Relaxed structures from a DFT study of Co on Hf's site in HfZrO4 (Cmmm)

They can include metastable forms and reference structures, such as a clean host or a free molecule. Learned potentials proposed many of the starting structures, and made any amorphous part.

A periodic cell (CoHf11O48Zr12, atomic moments summing to 2.9 μB), relaxed in r2SCAN with forces of up to 0.15 eV/Å left:
72
Lattice="6.855 -6.8707 0 -6.855 -6.8707 0 0 0 -9.7154" pbc="T T T"
O 0 -1.252 -8.25
O 0 -12.491 -8.249
Zr 0.001 -10.326 -8.114
O -3.415 -8.989 -8.093
O 3.417 -8.989 -8.093
O 0.001 -8.208 -8.097
Zr -3.461 -6.872 -8.12
Zr 3.463 -6.872 -8.121
O 0.001 -5.536 -8.097
O -3.414 -4.755 -8.093
O 3.416 -4.755 -8.093
Zr 0.001 -3.419 -8.114
O -1.338 -10.36 -6.489
O 1.34 -10.359 -6.489
O -4.787 -6.872 -6.482
O -2.081 -6.872 -6.475
Hf 0.001 -6.872 -6.479
O 2.083 -6.872 -6.475
O 4.789 -6.872 -6.482
Hf -3.427 -3.437 -6.481
O -1.338 -3.384 -6.489
O 1.34 -3.385 -6.489
Hf 3.428 -3.437 -6.481
Hf 0.001 -0.001 -6.516
O 0.001 -12.438 -4.858
Zr 0.001 -10.33 -4.858
O -3.409 -8.986 -4.858
O 3.41 -8.986 -4.858
O 0.001 -8.206 -4.858
Zr -3.409 -6.872 -4.858
Zr 3.411 -6.872 -4.858
O 0.001 -5.538 -4.858
O -3.409 -4.758 -4.858
O 3.41 -4.758 -4.858
Zr 0.001 -3.415 -4.858
O 0.001 -1.306 -4.858
O -1.338 -10.359 -3.227
O 1.34 -10.36 -3.227
O -4.787 -6.872 -3.234
O -2.081 -6.872 -3.241
Hf 0.001 -6.872 -3.237
O 2.083 -6.872 -3.241
O 4.789 -6.872 -3.233
Hf -3.427 -3.437 -3.235
O -1.338 -3.385 -3.228
O 1.34 -3.384 -3.228
Hf 3.429 -3.437 -3.235
Hf 0.001 -0.002 -3.199
Zr 0.001 -10.326 -1.602
O -3.415 -8.989 -1.623
O 3.416 -8.989 -1.624
O 0.001 -8.208 -1.619
Zr -3.462 -6.872 -1.596
Zr 3.463 -6.872 -1.596
O 0.001 -5.536 -1.619
O -3.415 -4.755 -1.623
O 3.416 -4.755 -1.624
Zr 0 -3.418 -1.603
O 0.002 -12.491 -1.466
O 0.002 -1.253 -1.467
O -1.348 -10.298 0
O 1.349 -10.298 0
O -4.763 -6.872 0
O -2.078 -6.872 -0.001
Hf 0.001 -6.872 -0.001
O 2.08 -6.872 0
O 4.765 -6.872 -0.001
Hf -3.427 -3.437 -0.001
O -1.348 -3.446 0
O 1.349 -3.446 0
Hf 3.428 -3.437 -0.001
Co 0.001 -0.001 0

A periodic cell (CoHf11O48Zr12, atomic moments summing to 4.8 μB), relaxed in r2SCAN with forces of up to 0.15 eV/Å left:
72
Lattice="6.855 -6.8707 0 -6.855 -6.8707 0 0 0 -9.7154" pbc="T T T"
O 0.001 -12.452 -8.193
O 0.001 -1.291 -8.193
Zr 0.001 -10.317 -8.107
O -3.421 -8.988 -8.094
O 3.423 -8.988 -8.094
O 0.001 -8.201 -8.096
Zr -3.462 -6.872 -8.116
Zr 3.464 -6.872 -8.116
O 0.001 -5.543 -8.096
O -3.421 -4.756 -8.094
O 3.423 -4.756 -8.094
Zr 0 -3.428 -8.107
O -1.342 -10.339 -6.483
O 1.343 -10.338 -6.483
O -4.786 -6.872 -6.481
O -2.084 -6.872 -6.478
Hf 0 -6.872 -6.481
O 2.085 -6.872 -6.477
O 4.788 -6.872 -6.481
Hf -3.427 -3.437 -6.481
O -1.342 -3.405 -6.483
O 1.343 -3.405 -6.483
Hf 3.428 -3.437 -6.48
Hf 0.001 -0.001 -6.507
O 0.001 -12.434 -4.858
Zr 0.001 -10.319 -4.858
O -3.417 -8.985 -4.858
O 3.419 -8.985 -4.858
O 0.001 -8.202 -4.858
Zr -3.406 -6.872 -4.858
Zr 3.408 -6.872 -4.858
O 0.001 -5.542 -4.858
O -3.417 -4.759 -4.858
O 3.418 -4.759 -4.858
Zr 0.001 -3.426 -4.858
O 0.001 -1.31 -4.858
O -1.341 -10.339 -3.233
O 1.344 -10.339 -3.233
O -4.786 -6.872 -3.235
O -2.084 -6.872 -3.239
Hf 0.001 -6.872 -3.235
O 2.085 -6.872 -3.238
O 4.787 -6.872 -3.235
Hf -3.426 -3.437 -3.236
O -1.341 -3.406 -3.233
O 1.344 -3.405 -3.233
Hf 3.429 -3.437 -3.236
Hf 0 -0.001 -3.208
Zr 0.001 -10.316 -1.609
O -3.422 -8.988 -1.622
O 3.423 -8.988 -1.622
O 0.001 -8.201 -1.62
Zr -3.462 -6.872 -1.6
Zr 3.464 -6.872 -1.6
O 0.001 -5.543 -1.62
O -3.421 -4.756 -1.622
O 3.422 -4.757 -1.622
Zr 0.001 -3.428 -1.609
O 0.001 -12.453 -1.523
O 0.001 -1.292 -1.523
O -1.347 -10.3 -0.001
O 1.349 -10.3 0
O -4.786 -6.872 -0.001
O -2.086 -6.872 -0.001
Hf 0.001 -6.872 0
O 2.088 -6.872 0
O 4.788 -6.872 0
Hf -3.427 -3.436 -0.001
O -1.347 -3.444 -0.001
O 1.349 -3.444 0
Hf 3.428 -3.437 -0.001
Co 0.002 -0.001 -0.001

A periodic cell (CoHf11O48Zr12, charge +2, atomic moments summing to 1 μB), relaxed in r2SCAN with forces of up to 0.48 eV/Å left:
72
Lattice="6.855 -6.8707 0 -6.855 -6.8707 0 0 0 -9.7154" pbc="T T T"
O -1.348 -10.335 -9.677
O -2.146 -6.858 -9.705
O 4.835 -6.862 -9.714
O -5.398 -6.332 -9.171
O 0.374 -12.599 -8.395
O -0.138 -1.298 -8.222
Zr 0.032 -10.158 -8.125
O 3.415 -8.978 -8.103
O -3.466 -8.948 -8.129
O 0.002 -8.159 -8.109
Zr 3.421 -6.87 -8.103
O -0.021 -5.548 -8.099
O -3.414 -4.76 -8.093
O 3.41 -4.756 -8.102
Zr -0.019 -3.402 -8.122
Zr -3.351 -6.851 -8.015
O -1.333 -10.385 -6.54
O 1.338 -10.363 -6.509
Hf 3.429 -10.296 -6.478
O -4.794 -6.901 -6.486
O -2.088 -6.86 -6.462
O 2.104 -6.872 -6.484
Hf 0.039 -6.835 -6.463
O 4.814 -6.82 -6.509
O -1.344 -3.404 -6.468
O 1.331 -3.38 -6.495
Hf 3.418 -3.431 -6.492
Hf -0.004 -0.191 -6.428
O 0.026 -12.492 -4.875
Zr -0.008 -10.373 -4.877
O -3.41 -8.971 -4.874
O 3.407 -8.975 -4.862
O 0.026 -8.231 -4.897
Zr -3.516 -6.863 -4.881
Zr 3.476 -6.859 -4.872
O -3.43 -4.762 -4.859
O 3.398 -4.746 -4.863
O 0.038 -5.574 -4.842
Zr -0.001 -3.484 -4.849
O 0.02 -1.352 -4.819
O -1.351 -10.338 -3.254
Hf 0.091 -6.966 -3.256
O -2.027 -6.882 -3.335
O 4.809 -6.898 -3.251
Hf 0.022 -13.712 -3.164
O 1.322 -10.367 -3.229
Hf -3.437 -10.288 -3.248
Hf 3.411 -10.294 -3.243
O -4.74 -6.876 -3.181
O 2.126 -6.882 -3.246
O -1.351 -3.417 -3.234
O 1.337 -3.395 -3.221
Zr -3.193 -6.858 -1.774
O -0.026 -5.573 -1.66
Zr -0.032 -10.381 -1.605
O 3.442 -8.98 -1.62
O -3.445 -8.936 -1.596
O -0.05 -8.211 -1.605
Zr 3.467 -6.861 -1.64
O -3.446 -4.79 -1.617
O 3.438 -4.747 -1.637
Zr -0.012 -3.457 -1.613
O -0.108 -12.5 -1.525
O 0.014 -1.279 -1.446
Co 6.644 -6.966 -0.059
O 1.341 -10.273 -0.023
Hf 3.424 -10.308 -0.007
O 2.098 -6.856 -0.024
Hf 0.02 -6.82 -0.026
O -1.359 -3.48 -0.02
O 1.337 -3.471 -0.008
Hf 3.417 -3.442 -0.006

A periodic cell (CoHf11O48Zr12, charge +2, atomic moments summing to 2.7 μB), relaxed in r2SCAN with forces of up to 0.13 eV/Å left:
72
Lattice="6.855 -6.8707 0 -6.855 -6.8707 0 0 0 -9.7154" pbc="T T T"
O 0.001 -12.502 -8.265
O 0 -1.242 -8.265
Zr 0.001 -10.296 -8.114
O -3.442 -8.978 -8.102
O 3.442 -8.977 -8.102
O 0.001 -8.197 -8.1
Zr -3.439 -6.872 -8.075
Zr 3.441 -6.872 -8.076
O 0.001 -5.547 -8.1
O -3.442 -4.767 -8.102
O 3.442 -4.768 -8.102
Zr 0.001 -3.448 -8.114
O -1.339 -10.361 -6.494
O 1.339 -10.361 -6.494
O -4.795 -6.872 -6.481
O -2.094 -6.872 -6.492
Hf 0 -6.872 -6.475
O 2.096 -6.872 -6.491
O 4.796 -6.872 -6.481
Hf -3.427 -3.436 -6.477
O -1.339 -3.384 -6.494
O 1.339 -3.384 -6.494
Hf 3.428 -3.437 -6.477
Hf 0.001 -0.001 -6.485
O 0.001 -12.437 -4.858
Zr 0.001 -10.317 -4.858
O -3.398 -8.983 -4.858
O 3.399 -8.983 -4.858
O 0.001 -8.2 -4.858
Zr -3.422 -6.872 -4.858
Zr 3.424 -6.872 -4.858
O 0.001 -5.545 -4.858
O -3.398 -4.761 -4.858
O 3.399 -4.761 -4.858
Zr 0.001 -3.427 -4.858
O 0.001 -1.307 -4.858
O -1.338 -10.361 -3.222
O 1.341 -10.36 -3.222
O -4.794 -6.872 -3.235
O -2.094 -6.872 -3.225
Hf 0.002 -6.872 -3.24
O 2.096 -6.872 -3.223
O 4.796 -6.872 -3.235
Hf -3.426 -3.437 -3.239
O -1.338 -3.384 -3.222
O 1.341 -3.384 -3.223
Hf 3.429 -3.437 -3.239
Hf 0.001 -0.001 -3.231
Zr 0 -10.296 -1.601
O -3.44 -8.977 -1.614
O 3.444 -8.978 -1.614
O 0 -8.197 -1.616
Zr -3.439 -6.872 -1.64
Zr 3.441 -6.872 -1.641
O 0 -5.547 -1.616
O -3.44 -4.767 -1.614
O 3.444 -4.766 -1.614
Zr 0 -3.448 -1.602
O 0.001 -12.502 -1.451
O 0.001 -1.242 -1.452
O -1.347 -10.292 0.001
O 1.348 -10.292 -0.001
O -4.959 -6.872 0.001
O -2.128 -6.872 0
Hf 0.001 -6.872 0
O 2.129 -6.872 0
O 4.961 -6.872 -0.001
O -1.346 -3.453 0
O 1.348 -3.453 -0.001
Hf -3.426 -3.437 0
Hf 3.428 -3.437 0
Co 0.001 -0.001 0

A periodic cell (CoHf11O48Zr12, charge -3, atomic moments summing to 2 μB), relaxed in r2SCAN with forces of up to 0.23 eV/Å left:
72
Lattice="6.855 -6.8707 0 -6.855 -6.8707 0 0 0 -9.7154" pbc="T T T"
Hf -3.414 -10.293 -9.702
O -1.346 -10.264 -9.702
O 1.37 -10.263 -9.701
O -4.745 -6.856 -9.713
O -2.078 -6.858 -9.698
Hf 0.01 -6.858 -9.703
O 2.098 -6.858 -9.696
O -1.346 -3.453 -9.701
O 1.37 -3.453 -9.701
Hf -3.414 -3.423 -9.702
Co -0.002 -13.724 -9.535
Zr 0.014 -10.33 -8.085
O -3.438 -8.979 -8.078
O 3.466 -8.978 -8.079
O 0.01 -8.173 -8.08
Zr -3.505 -6.858 -8.117
Zr 3.538 -6.857 -8.116
O 0.011 -5.543 -8.081
O -3.438 -4.737 -8.078
O 3.465 -4.738 -8.079
Zr 0.014 -3.387 -8.084
O 0.012 -12.305 -7.931
O 0.014 -1.411 -7.935
Hf -3.414 -10.293 -6.462
Hf -6.842 -6.86 -6.519
O -2.073 -6.858 -6.47
Hf 0.012 -6.859 -6.473
O 2.099 -6.858 -6.478
Hf -3.414 -3.422 -6.462
O -1.349 -10.237 -6.444
O 1.375 -10.235 -6.446
O -4.753 -6.858 -6.438
O 4.777 -6.86 -6.435
O -1.348 -3.478 -6.446
O 1.374 -3.479 -6.445
O 0.012 -12.386 -4.838
Zr 0.011 -10.325 -4.845
O -3.438 -8.973 -4.844
O 3.462 -8.972 -4.844
O 0.012 -8.177 -4.844
Zr -3.382 -6.858 -4.842
Zr 3.402 -6.858 -4.842
O 0.012 -5.54 -4.844
O -3.437 -4.743 -4.844
O 3.461 -4.744 -4.844
Zr 0.012 -3.395 -4.843
O 0.012 -1.331 -4.839
Hf 0.008 -13.729 -3.154
Hf -3.415 -10.294 -3.225
O -1.348 -10.244 -3.238
O 1.372 -10.245 -3.238
O -4.751 -6.857 -3.244
O -2.072 -6.858 -3.223
Hf 0.011 -6.858 -3.21
O 2.091 -6.858 -3.227
O 4.771 -6.858 -3.246
O -1.348 -3.474 -3.237
O 1.372 -3.473 -3.238
Hf -3.415 -3.422 -3.225
O 0.009 -12.325 -1.731
O 0.01 -1.393 -1.734
Zr 0.013 -10.356 -1.602
O -3.431 -8.98 -1.61
O 3.451 -8.982 -1.61
O 0.012 -8.175 -1.605
Zr -3.494 -6.859 -1.568
Zr 3.507 -6.859 -1.568
O 0.012 -5.541 -1.605
O -3.431 -4.737 -1.61
O 3.452 -4.735 -1.61
Zr 0.013 -3.36 -1.599
O 4.769 -6.857 -0.012

A periodic cell (CoHf23O96Zr24, charge -1, atomic moments summing to 3.9 μB), relaxed in r2SCAN:
144
Lattice="-13.71 0 0 -6.855 -6.8707 9.7154 -6.855 6.8707 9.7154" pbc="T T T"
O -11.712 0 -0.001
O -8.962 0 0
Hf -6.855 0 0
O -4.748 0 0
O -1.998 0 0.001
Co 0 0 0
Zr -10.339 0 1.603
Zr -3.372 0 1.604
O -15.789 0 3.246
Hf -13.71 0 3.169
O -11.632 0 3.245
O -8.946 0 3.218
Hf -6.855 0 3.238
O -4.765 0 3.218
O -13.71 -1.326 4.847
Zr -10.271 0 4.848
Zr -3.44 0 4.848
O -13.71 1.326 4.847
Zr -13.71 -3.43 4.851
Zr -6.855 -3.441 4.865
O -10.28 -2.113 4.857
O -3.43 -2.113 4.857
O -6.855 -1.321 4.854
O -6.855 1.321 4.854
O -10.28 2.113 4.857
O -3.43 2.113 4.857
Zr -13.71 3.43 4.851
Zr -6.855 3.441 4.865
Hf -13.71 0 6.447
Hf -17.139 -3.436 6.478
O -15.056 -3.436 6.478
O -12.363 -3.437 6.478
Hf -10.281 -3.436 6.478
O -8.204 -3.432 6.477
O -5.506 -3.432 6.476
O -15.794 0 6.47
O -11.626 0 6.47
O -8.939 0 6.476
Hf -6.855 0 6.495
O -4.771 0 6.476
Hf -17.139 3.436 6.478
O -15.056 3.437 6.478
O -12.364 3.437 6.478
Hf -10.281 3.436 6.478
O -8.204 3.432 6.477
O -5.506 3.432 6.477
O -13.71 -5.547 8.102
O -6.853 -5.538 8.099
O -17.149 -4.757 8.099
O -10.271 -4.757 8.099
Zr -6.855 -3.479 8.107
Zr -13.71 -3.432 8.096
O -17.131 -2.111 8.095
O -10.29 -2.112 8.095
O -13.71 -1.321 8.091
O -6.855 -1.325 8.096
Zr -17.136 0 8.094
Zr -10.285 0 8.094
O -13.71 1.321 8.091
O -6.855 1.325 8.096
O -17.131 2.112 8.095
O -10.29 2.112 8.095
Zr -13.71 3.432 8.096
Zr -6.855 3.48 8.107
O -17.149 4.757 8.099
O -10.271 4.757 8.099
O -13.71 5.547 8.102
O -6.854 5.538 8.099
O -19.214 -3.415 9.716
Hf -17.141 -3.434 9.716
O -15.057 -3.432 9.715
O -12.363 -3.433 9.716
Hf -10.279 -3.434 9.716
O -8.206 -3.415 9.715
O -18.478 0 9.716
O -15.789 0 9.716
Hf -13.71 0 9.716
O -11.631 0 9.715
O -8.942 0 9.715
Hf -6.855 0 9.716
O -19.214 3.415 9.716
Hf -17.141 3.434 9.716
O -15.057 3.433 9.715
O -12.363 3.433 9.716
Hf -10.279 3.434 9.715
O -8.206 3.415 9.715
O -20.566 -5.538 11.332
O -13.71 -5.547 11.329
O -17.149 -4.757 11.332
O -10.271 -4.757 11.332
Zr -20.565 -3.479 11.325
Zr -13.71 -3.432 11.335
O -17.13 -2.112 11.336
O -10.29 -2.112 11.336
O -20.565 -1.325 11.336
O -13.71 -1.321 11.34
Zr -17.135 0 11.337
Zr -10.284 0 11.337
O -20.565 1.325 11.336
O -13.71 1.321 11.34
O -17.13 2.112 11.336
O -10.289 2.112 11.336
Zr -13.71 3.432 11.335
Zr -20.565 3.48 11.325
O -17.149 4.757 11.332
O -10.271 4.757 11.332
O -20.567 5.538 11.332
O -13.71 5.547 11.329
Hf -20.565 0 12.936
O -21.914 -3.432 12.954
O -19.216 -3.432 12.954
Hf -17.139 -3.436 12.953
O -15.057 -3.437 12.953
O -12.364 -3.437 12.953
Hf -10.281 -3.436 12.953
O -22.649 0 12.955
O -18.481 0 12.954
O -15.794 0 12.961
Hf -13.71 0 12.984
O -11.626 0 12.961
O -21.914 3.432 12.955
O -19.216 3.432 12.954
Hf -17.139 3.436 12.953
O -15.057 3.437 12.953
O -12.364 3.437 12.953
Hf -10.281 3.436 12.953
O -23.99 -2.113 14.574
O -17.14 -2.113 14.574
O -20.565 -1.321 14.577
O -13.71 -1.326 14.584
Zr -23.98 0 14.583
Zr -17.149 0 14.584
O -20.565 1.321 14.577
O -13.71 1.326 14.584
O -23.99 2.113 14.574
O -17.14 2.113 14.574
O -22.655 0 16.213
Hf -20.565 0 16.193
O -18.474 0 16.213
O -15.788 0 16.186
O -11.631 0 16.185
Hf -13.71 0 16.263
Zr -24.048 0 17.827
Zr -17.081 0 17.828

A periodic cell (CoHf23O96Zr24, charge +1, atomic moments summing to 1.9 μB), relaxed in r2SCAN:
144
Lattice="-13.71 0 0 -6.855 -6.8707 9.7154 -6.855 6.8707 9.7154" pbc="T T T"
O -11.763 0 0
O -8.977 0 0
Hf -6.855 0 0
O -4.733 0 0
O -1.947 0 0
Co 0 0 0
Zr -10.318 0 1.618
Zr -3.392 0 1.618
O -15.772 0 3.228
Hf -13.71 -0.001 3.199
O -11.648 0 3.227
O -8.949 0 3.217
Hf -6.855 0 3.231
O -4.761 0.001 3.217
O -13.71 -1.313 4.809
O -13.71 1.313 4.808
Zr -6.855 -3.441 4.87
O -10.273 -2.112 4.861
O -3.438 -2.112 4.861
O -6.855 -1.326 4.858
Zr -10.275 0 4.857
Zr -3.435 0 4.857
O -6.855 1.326 4.859
O -10.272 2.113 4.861
O -3.438 2.113 4.861
Zr -6.855 3.442 4.87
O -8.196 -3.48 6.501
O -5.514 -3.48 6.501
Hf -17.133 -3.44 6.479
O -15.053 -3.431 6.467
O -12.367 -3.431 6.467
Hf -10.287 -3.44 6.479
O -15.791 0 6.466
Hf -13.71 0 6.457
O -11.629 0 6.466
O -8.936 -0.001 6.474
Hf -6.855 -0.001 6.473
O -4.774 0 6.474
Hf -17.132 3.44 6.479
O -15.052 3.431 6.467
O -12.368 3.431 6.467
Hf -10.287 3.44 6.478
O -8.196 3.48 6.501
O -5.513 3.48 6.502
O -13.71 -5.548 8.102
O -17.141 -4.761 8.101
O -10.279 -4.761 8.101
Zr -13.71 -3.43 8.093
Zr -6.855 -3.434 8.119
O -17.133 -2.113 8.092
O -10.287 -2.113 8.092
O -13.71 -1.317 8.083
O -6.855 -1.332 8.096
Zr -17.133 0 8.096
Zr -10.287 0 8.096
O -13.71 1.317 8.083
O -6.855 1.331 8.096
O -17.133 2.114 8.092
O -10.287 2.114 8.092
Zr -13.71 3.43 8.093
Zr -6.855 3.432 8.118
O -17.141 4.762 8.101
O -10.28 4.762 8.101
O -13.71 5.549 8.102
O -6.855 -5.626 8.276
O -6.855 5.626 8.275
O -19.216 -3.411 9.716
Hf -17.13 -3.432 9.716
O -15.053 -3.43 9.715
O -12.367 -3.43 9.716
Hf -10.29 -3.432 9.715
O -8.204 -3.411 9.716
O -18.483 0 9.715
O -15.79 0 9.716
Hf -13.71 0 9.716
O -11.63 0 9.715
O -8.937 0 9.716
Hf -6.855 0 9.716
O -19.216 3.411 9.715
Hf -17.13 3.433 9.716
O -15.053 3.431 9.716
O -12.367 3.43 9.716
Hf -10.29 3.432 9.715
O -8.204 3.411 9.715
O -20.565 -5.626 11.155
O -20.565 5.626 11.156
O -13.71 -5.548 11.329
O -17.14 -4.761 11.33
O -10.279 -4.761 11.33
Zr -20.565 -3.432 11.312
Zr -13.71 -3.43 11.338
O -17.133 -2.113 11.339
O -10.287 -2.113 11.339
O -20.565 -1.331 11.335
O -13.71 -1.317 11.348
Zr -17.133 0 11.335
Zr -10.287 0 11.335
O -20.565 1.332 11.335
O -13.71 1.317 11.348
O -17.133 2.114 11.339
O -10.287 2.114 11.339
Zr -20.565 3.435 11.313
Zr -13.71 3.43 11.338
O -17.141 4.762 11.33
O -10.279 4.762 11.33
O -13.71 5.549 11.329
O -21.907 -3.48 12.929
O -19.224 -3.48 12.93
O -21.906 3.48 12.93
O -19.224 3.48 12.93
Hf -17.133 -3.44 12.953
O -15.052 -3.43 12.964
O -12.368 -3.431 12.964
Hf -10.288 -3.44 12.952
O -22.646 0.001 12.957
Hf -20.565 0.001 12.958
O -18.484 0.001 12.957
O -15.791 0 12.965
Hf -13.71 0 12.975
O -11.629 0 12.965
Hf -17.133 3.44 12.953
O -15.053 3.431 12.964
O -12.367 3.431 12.964
Hf -10.287 3.44 12.953
Zr -20.565 -3.441 14.561
O -23.982 -2.112 14.57
O -17.148 -2.112 14.57
O -20.565 -1.326 14.572
O -13.71 -1.313 14.622
Zr -23.985 0 14.574
Zr -17.145 0 14.574
O -20.565 1.326 14.573
O -13.71 1.314 14.622
O -23.982 2.113 14.57
O -17.147 2.113 14.57
Zr -20.565 3.441 14.561
O -22.659 0 16.214
Hf -20.565 0 16.2
O -18.471 0 16.214
O -15.772 0.001 16.204
Hf -13.71 0.002 16.232
O -11.648 0.001 16.203
Zr -24.029 0 17.813
Zr -17.102 0 17.813

A periodic cell (CoHf23O96Zr24, charge +3), relaxed in r2SCAN with forces of up to 0.15 eV/Å left:
144
Lattice="-13.71 0 0 -6.855 -6.8707 9.7154 -6.855 6.8707 9.7154" pbc="T T T"
O -9.022 -0.007 0.019
Zr -3.451 -0.018 1.642
Zr -10.208 0.01 1.742
O -15.752 0.032 3.209
O -4.754 -0.016 3.246
Hf -13.7 -0.167 3.288
O -11.637 -0.032 3.266
O -8.934 -0.001 3.269
Hf -6.821 -0.003 3.251
O -13.701 1.257 4.813
Zr -13.709 3.38 4.844
O -17.138 -2.12 4.864
O -10.28 -2.112 4.867
O -13.715 -1.362 4.873
O -6.849 -1.345 4.853
Zr -17.112 -0.004 4.879
Zr -10.301 0 4.922
O -6.847 1.306 4.877
O -17.145 2.106 4.876
O -10.272 2.109 4.872
Zr -6.846 3.431 4.866
O -15.063 -3.466 6.477
O -12.368 -3.457 6.482
O -8.202 -3.477 6.487
O -5.522 -3.498 6.503
Hf -17.149 -3.439 6.477
Hf -10.285 -3.437 6.479
Hf -6.848 -0.057 6.472
O -15.783 -0.005 6.482
Hf -13.713 0.002 6.511
O -11.636 -0.012 6.499
O -8.933 -0.016 6.49
O -4.763 -0.02 6.472
Hf -17.138 3.439 6.477
O -15.056 3.419 6.466
O -12.37 3.417 6.472
Hf -10.287 3.438 6.486
O -8.193 3.475 6.501
O -5.512 3.478 6.508
O -13.746 -5.585 8.088
O -17.146 -4.795 8.112
O -10.273 -4.773 8.097
Zr -6.875 -3.517 8.119
Zr -13.715 -3.449 8.101
O -17.127 -2.126 8.094
O -10.274 -2.126 8.104
O -6.864 -1.362 8.109
O -13.716 -1.338 8.1
Zr -17.134 -0.006 8.104
Zr -10.277 -0.011 8.116
O -13.715 1.308 8.104
O -6.843 1.302 8.083
O -17.14 2.119 8.093
O -10.288 2.104 8.093
Zr -13.714 3.413 8.098
Zr -6.859 3.372 8.112
O -17.156 4.798 8.121
O -10.274 4.764 8.113
O -13.742 5.537 8.101
O -6.949 -5.656 8.194
O -6.834 5.583 8.31
O -8.85 -6.851 9.726
O -12.364 -3.459 9.716
O -19.211 -3.414 9.707
Hf -17.127 -3.433 9.72
O -15.053 -3.45 9.723
Hf -10.286 -3.448 9.72
O -18.484 -0.005 9.713
O -15.792 -0.005 9.719
Hf -13.712 -0.017 9.735
O -11.628 -0.012 9.72
O -8.923 -0.01 9.716
Hf -6.846 0.006 9.69
O -19.224 3.413 9.718
Hf -17.134 3.432 9.718
O -15.062 3.431 9.717
O -12.375 3.427 9.716
Hf -10.301 3.42 9.718
O -8.214 3.388 9.701
Co -7.065 6.753 9.658
Hf -13.704 6.859 9.727
O -11.612 6.858 9.706
O -8.192 -3.479 9.759
O -19.138 -6.306 10.278
O -20.221 -5.723 11.043
O -20.681 5.562 11.186
O -13.72 -5.568 11.339
O -17.121 -4.768 11.344
O -10.296 -4.785 11.329
Zr -13.7 -3.444 11.34
Zr -20.524 -3.302 11.314
O -17.145 -2.117 11.339
O -10.269 -2.129 11.342
O -20.551 -1.31 11.336
O -13.71 -1.338 11.347
Zr -17.141 0.002 11.328
Zr -10.268 -0.012 11.312
O -20.569 1.317 11.332
O -13.717 1.307 11.348
O -17.144 2.122 11.341
O -10.282 2.101 11.34
Zr -20.59 3.428 11.319
Zr -13.717 3.416 11.341
O -17.182 4.791 11.314
O -10.28 4.751 11.335
O -13.724 5.546 11.342
O -21.884 -3.538 12.9
O -19.216 -3.495 12.931
Hf -10.275 -3.461 12.948
O -15.786 -0.01 12.95
O -11.638 -0.011 12.924
O -19.24 3.486 12.94
O -12.356 -3.457 12.961
Hf -17.124 -3.43 12.966
O -15.048 -3.438 12.966
O -22.645 -0.008 12.958
Hf -20.558 0.016 12.97
O -18.478 -0.003 12.957
Hf -13.72 -0.023 12.965
O -21.913 3.444 12.959
Hf -17.15 3.441 12.96
O -15.068 3.43 12.961
O -12.372 3.42 12.962
Hf -10.295 3.422 12.955
Zr -10.34 -0.014 14.5
O -23.979 -2.121 14.559
O -17.149 -2.114 14.575
O -20.544 -1.357 14.551
O -13.682 -1.328 14.604
Zr -17.104 -0.005 14.551
O -20.535 1.297 14.583
O -13.694 1.295 14.611
O -17.15 2.109 14.565
O -10.292 2.095 14.575
Zr -20.569 3.378 14.586
Zr -13.717 3.417 14.581
O -22.594 -0.016 16.104
Hf -20.485 -0.053 16.187
O -15.761 -0.05 16.197
O -18.448 -0.005 16.198
Hf -13.685 0.022 16.226
O -11.596 -0.019 16.241
Zr -23.772 0.009 17.652
Zr -17.119 0.003 17.788
